Simulation summary

When GaSb (gallium antimonide) [P4/mmm] (at 6 GPa) is calculated with PET-OMAD-S (machine-learned potential), the minimum optical phonon frequency ω_min at the Γ point (imaginary modes negative) is 84.43 1/cm. We ran SevenNet-l3i5 (machine-learned potential) on Co2PtAl2 [I4/mmm] and found that its incompressibility is 190 GPa. We ran DFT-PBEsol on SiO2 [Fddd] (+2.4% uniaxial strain along [001]) and found that its atomic volume is 13.9 Å³ per atom. Experimentally, unstrained SiO2 (P3221) has a volume of 12.56 Å³/atom (diffraction). When In5P4As [R3m] (+1.5% biaxial strain in the (0001) plane) is calculated with PBE+D3, the atomic volume is 27.3 Å³ per atom. We ran PBE+D3(BJ) on tetradymite-type Sb2SeTe2 (+2% biaxial strain in the (0001) plane) (remark: without LO-TO splitting) and found that its maximum zone-center phonon frequency (no LO-TO splitting) is 173 1/cm. In the lab, unstrained Sb2SeTe2 (rhombohedral tetradymite-type, R-3m) shows a highest zone-centre phonon of 168 cm⁻¹ (300 K, polarised micro-Raman). When orthorhombic Ba2SiO4 (at 1.5 GPa) is calculated with r2SCAN+D3(BJ), the atomic volume is 15.5 Å³ per atom. When Ba2SiO4 (Pnma) at ambient pressure is measured, the volume is 15.84 Å³/atom (diffraction). When LaAgSTe [P21/c] (-1.6% biaxial strain in the (010) plane) is calculated with DFT-PBE, the energy relative to the unstrained structure is 3.856 meV/atom and the half-trace of the in-plane stress tensor (compression negative) is -1.505 GPa. We ran DFT-PBEsol on KCrH3 (potassium chromium hydride) [Pm-3m] and found that its atomic volume is 11.4 Å³ per atom. We ran MEAM (force field) on hcp Cu [P63/mmc] (remark: without LO-TO splitting) and found that its maximum zone-center phonon frequency (no LO-TO splitting) is 219 1/cm. When intermetallic MgPb3 [Pm-3m] is calculated with EAM (force field), the incompressibility is 47 GPa. When Mg3Sb2P4 [P-43m] (+2.4% biaxial strain in the (001) plane) is calculated with MACE-MPA-0 (machine-learned potential), the energy relative to the unstrained structure is 5.199 meV/atom and the half-trace of the in-plane stress tensor (compression negative) is 1.376 GPa. We ran DFT-PBE on InAlTe3 (indium aluminum telluride) [P63/mmc] (remark: without LO-TO splitting) and found that its maximum zone-center phonon frequency (no LO-TO splitting) is 291 1/cm.